Simulation summary

According to SevenNet-0 (machine-learned potential), tetragonal scandium yttrium aluminum arsenide ScYAl2As4 in I4/mmm has a formation energy of -0.76 eV atom⁻¹.

According to PBE+D3(BJ), monoclinic CuC5N3H4S in P2_1 ((001) in-plane biaxial strain of -1%) has a maximum first-shell Cu–neighbour separation r_max of 1.981 angstrom and an out-of-plane strain normal to (001) of 1.255 %.

At the PBE+D3(BJ) level, tetragonal sodium iodide NaI3 in I4/mmm (remark: doubtful) shows a DOS within ~0.2 eV of E_F of 0.272 states/eV per atom.

At the SevenNet-0 (machine-learned potential) level, rhombohedral mercury platinum fluoride HgPtF6 in R-3m (remark: doubtful: it relaxed to a cell whose proportions differ from the given one's by over 8%) shows an atomic volume of 17.8 Å³/atom.

According to HSE06@PBE, GaB2As3 in Imm2 (+1% biaxial strain in the (001) plane) has a computed lowest direct bandgap of 1.534 eV.

At the r2SCAN+D3(BJ)-ATM level, tetragonal lanthanum scandium aluminum oxide LaScAl2O6 in P4/mmm shows a lowest Γ-point phonon frequency excluding acoustic modes (imaginary reported as negative) of -247.0 cm-1.

At the PBE+D3(BJ) level, WSeTe in R3m shows a mass per unit volume of 9.836 g/cc, a mean distance to the closest neighbouring atom of 2.601 angstrom, a cell parameter a of 3.390 angstrom, a unit-cell edge length c of 19.87 angstrom and a mean distance between the tungsten site and the 6 closest atoms of 2.629 angstrom.

At the MACE-MPA-0 (machine-learned potential) level, CsCl-type CaHg in Pm-3m shows a Hill-averaged shear modulus G_H of 17.95 GPa, a Hill-averaged Young's modulus of 45.13 GPa, a single-crystal elastic constant C11 of 50.81 GPa, a single-crystal elastic constant C12 of 21.02 GPa, a single-crystal elastic constant C44 of 20.34 GPa and an isotropic Poisson ratio (VRH) of 0.257.

At the rev-vdW-DF2 level, GeTa4C4Sn in P3m1 (+2.25% shear strain between [11-20] and [1-100]) shows a DOS within ~0.2 eV of E_F of 0.307 states/eV per atom.

According to PET-OMat-S (machine-learned potential), rhombohedral Li2GeTeO6 in R3 ((0001) in-plane biaxial strain of +1%) has a strain energy E_s of 1.622 meV/atom and a ⟨σ_∥⟩ (tension positive) of 2.600 GPa.

According to LDA (VWN), monoclinic platinum zinc germanide Pt4Zn3Ge3 in P2/m has a DOS within ~0.2 eV of E_F of 0.278 states/eV per atom.

At the r2SCAN meta-GGA level, CaPd2As2 in I4/mmm (-4.5% biaxial strain in the (001) plane, other dimensions held) shows a DOS within ~0.2 eV of E_F of 0.365 states/eV per atom, a strain energy E_s of 56.78 meV/atom and a ⟨σ_∥⟩ (tension positive) of -11.79 GPa.

At the PET-OMat-S (machine-learned potential) level, hexagonal InPGe in P6_3/mmc (remark: doubtful: it relaxed to a cell whose proportions differ from the given one's by over 8%) shows a lowest Γ-point phonon frequency excluding acoustic modes (imaginary reported as negative) of -118.9 cm-1.

According to Stillinger-Weber (force field), trigonal ordered ZnSe0.5Te0.5 in P3m1 ((0001) in-plane biaxial strain of +2%) has an atomic volume of 26.3 Å³/atom.

At the DFT-LDA level, CdCl2-type NiCl2 ((0001) in-plane biaxial strain of -3%) (remark: doubtful) shows an electron band mass of 1.35 mₑ.

At the HSE06 hybrid DFT level, Hg4SeTe3 in R3m (-0.5% uniaxial strain along [0001]) shows a computed VBM–CBM gap of 0.00 eV.

At the DFT-LDA level, MoSn2S6 in C2/m shows a DOS within ~0.2 eV of E_F of 0.539 states/eV per atom and a maximum local spin moment of 0.000 μ_B.

According to DFT-LDA, cubic lead aluminum tin oxide PbAl2SnO6 in Fm-3m (using the PbV2SnO6 cell parameters) has a DOS within ~0.2 eV of E_F of 0.680 states/eV per atom.

At the DFT-LDA level, trigonal MoVTe2Se2 in P3m1 ((0001) in-plane biaxial strain of +1%) shows a DOS within ~0.2 eV of E_F of 0.336 states/eV per atom, a spin polarization near the Fermi level of -39.15 %, a maximum local spin moment of 0.850 μ_B, a strain energy E_s of 2.372 meV/atom and a ⟨σ_∥⟩ (tension positive) of 1.701 GPa.

At the DFT (PBE) level, orthorhombic ordered Sn0.25Ge0.5Si0.25O2 in Pmmm ((001) in-plane biaxial strain of +1.5%) (remark: doubtful) shows an average high-frequency dielectric constant of 4.589 and a directionally averaged long-wavelength refractive index of 2.142.

According to PET-OMat-S (machine-learned potential), δ3-MoN has an atomic volume of 10.1 Å³/atom. In experiments on MoN (P63mc), the volume is 10.01 Å³/atom (diffraction).

According to DFT (PBE), a two-dimensional crystal of bismuth chloride BiCl3 has a computed VBM–CBM gap of 3.45 eV.

At the DFT (PBE) level, tetragonal rhenium molybdenum oxide ReMoO6 in P4/mmm ((001) in-plane biaxial strain of +2%) shows an atomic volume of 14.3 Å³/atom.

According to DFT (PBEsol), MgZnO2 in I41/amd has an electron band mass of 0.27 mₑ.

At the DFT (PBEsol) level, rhombohedral Au4InAg intermetallic in R3 ((0001) in-plane biaxial strain of +1%) shows an out-of-plane strain normal to (0001) of -1.145 %.

At the MACE-MPA-0+D3(BJ) (machine-learned potential) level, monoclinic zirconium sulfide ZrS3 in P2_1/m (biaxially strained by +2% in the (001) plane, cell otherwise fixed) (remark: without LO-TO splitting) shows an ω_max(Γ) of 490 cm-1. Experiment gives unstrained ZrS3 (P21/m) a highest zone-centre phonon of 527 cm⁻¹ (298 K, Ag mode, Raman).

According to PET-OMat-S (machine-learned potential), trigonal ordered HgS0.5Te0.5 in P3m1 has an atomic volume of 31.9 Å³/atom.

According to DFT-LDA, PdFe in Pm-3m (remark: not the ground state) has a magnetization M of 1.66 μ_B/atom. When PdFe (disordered fcc, Fm-3m) is measured, the saturation moment per atom is 1.5 μB (298 K, atomically disordered).

At the GFN1-xTB (tight binding) level, rhombohedral PbSi4C5 in R3m shows a B_0 of 180 GPa.

At the DFT (PBEsol) level, MgScAlO4 in R3m (at 4 GPa) shows an atomic volume of 10.5 Å³/atom.

According to HSE06@PBE, trigonal lanthanum lutetium oxide LaLuO3 in P3m1 (biaxially strained by +2.4% in the (0001) plane, cell otherwise fixed) has a computed VBM–CBM gap of 5.69 eV. Measurements on LaLuO3 (Pnma) find an optical gap of 5.6 eV (at an unstated temperature, on a single crystal).

According to HSE06@PBE, BaSi6N8 in Imm2 (-0.5% biaxial strain in the (100) plane) has a computed lowest direct bandgap of 5.016 eV.